First-principles data

| formula | symmetry | case | functional | remark | result | lab value |
|---|---|---|---|---|---|---|
| BaMgCdAs2 | #119 | - | DFT-r2SCAN | - | formation energy -0.94 eV/atom | - |
| CrTa2O6 | P42/mnm | - | DFT-r2SCAN | - | largest atomic moment 2.52 μB; magnetisation 0.00 T; size of the spin polarisation at Fermi level 0.0 % | - |
| NiFe2O4 | R3m | - | PBE+U | - | magnetic moment 0.71 μB/atom | NiFe2O4 (inverse spinel, Fd-3m): saturation moment per atom 0.343 μB (0 K) |
| Zr2NiP2 | #194 | - | DFT-HSE06 | - | theoretical band gap 0.00 eV | - |
| Na6LiF7 | R-3 | - | DFT-PBE | - | magnetic moment 0.00 μB/atom | - |
| Mg3NiO4 | Pm-3m | element: Ni | PBEsol+U+V | - | mean U by linear response 7.56 eV; mean V to the ligands by linear response 0.83 eV; d share of the valence-band top by PBEsol+U+V 7 % | - |
| NaHF2 | R-3m | - | DFT-HSE06 | - | theoretical least direct gap 9.31 eV | - |
| hexagonal YSF | - | - | DFT-PBE | - | volume 20.1 Å³/atom | volume 19.88 Å³/atom (diffraction) |
| LaCuSnS3 | #59 | - | DFT-PBEsol | - | magnetic moment 0.00 μB/atom | - |
| Cs2NiFeO4 | Cmc21 | - | r2SCAN+U | the magnetic order is undecided | largest atomic moment 3.61 μB; magnetisation 0.15 T; lead of parallel spins over the best other order -227 meV per magnetic atom | - |
| KLaCu2As2 | #12 | - | DFT-r2SCAN | - | density 5.60 g/cm³; energy above competing phases 27 meV/atom; cohesive energy 3.84 eV/atom | - |
| Tm3TiBi5 | P63/mcm | - | r2SCAN+rVV10 | - | shear modulus 31.4 GPa; Young's modulus 81.8 GPa | - |